DFT results

Cs2AuAs (space group Cmcm) by PET-MAD-S 1.6 (machine-learned potential) -> ΔEf -0.61 eV atom⁻¹
SrIn2O4 (space group Fd-3m) by DFT (r2SCAN) -> frequency of the lowest Γ-point optical mode (negative values denote imaginary frequencies) 97.99 cm⁻¹, direction-averaged lattice contribution to the thermal conductivity at 300 K 9.680 W m⁻¹ K⁻¹, mean phonon thermal conductivity κph at 300 K, excluding phonon-isotope scattering 9.692 W m⁻¹ K⁻¹
SnAs2O6F2 (space group P-3m1) by HSE06+D3 (remark: doubtful: two programs disagree under rVV10) -> theoretical band gap 4.17 eV
MoGaO4 (space group Cmmm) by DFT (r2SCAN) -> ρ_calc 6.099 g/cm3, mean nearest-neighbour (NN) spacing 1.932 angstrom, lattice parameter a 6.437 angstrom, unit cell dimension b 6.710 angstrom, length of lattice vector c 2.896 angstrom, mean Ga-site bond distance (CN = 6) 1.963 angstrom
Zr2PdAu (space group P4/mmm) by DFT (PBEsol) -> volume per atom 18.3 A^3/atom
CaMg5P4 (space group P-3m1) by DD-PBE0 -> theoretical band gap 2.00 eV
Cd2Sn2PSb3 (space group C2) by PET-OMat-S (machine-learned potential) -> volume per atom 33.5 A^3/atom
V3PtS3Se5 (space group P3m1) by rVV10 -> net magnetic moment μ 0.26 μB/atom
InGaAl2N4 (space group Pmm2) by DFT (r2SCAN) (remark: without LO-TO splitting) -> ω_max(Γ) 716 cm⁻¹
KNa2Au3P2 (space group R-3m), +4.5% [1-100]/[0001] shear strain by DFT (PBEsol) -> theoretical smallest valence-to-conduction band gap at the same k-point 0.386 eV
LaH2I (space group R-3m) by DFT-LDA -> theoretical smallest valence-to-conduction band gap at the same k-point 2.421 eV
NbSiAs (space group P4/nmm) by BLYP -> volume per atom 17.4 A^3/atom [experimental value: volume = 16.04 Å³/atom (diffraction)]
TaNbAsSb (space group Pc) by DFT (PBEsol) (remark: without LO-TO splitting) -> ω_max(Γ) 291 cm⁻¹
spinel MgV2O4 (space group Fd-3m), ε_biax = +2% in the (001) plane by r²SCAN+D3(BJ)-ATM (remark: not the ground state) -> D(E) averaged from about 0.4 eV below to about 0.4 eV above EF 0.408 states/eV per atom, near-EF spin polarization 99.62 %, maximum site-projected spin moment 1.642 μB, E_strain -0.175 meV/atom, average in-plane normal stress (+ tensile, − compressive) 0.262 GPa [experimental value: MgV2O4 (Fd-3m): ordered moment = 0.47 μB (for V, the component along c, at a low temperature, by neutron diffraction, on a single crystal)]
CaSn2Se3 (space group Immm) by DFT (PBEsol) (remark: doubtful) -> orientationally averaged electronic relative permittivity εr,∞ 19.62, orientationally averaged refractive index in the long-wavelength limit 4.430
SrAu2P (space group I-4m2) by DFT (PBEsol) -> ΔEf -0.67 eV atom⁻¹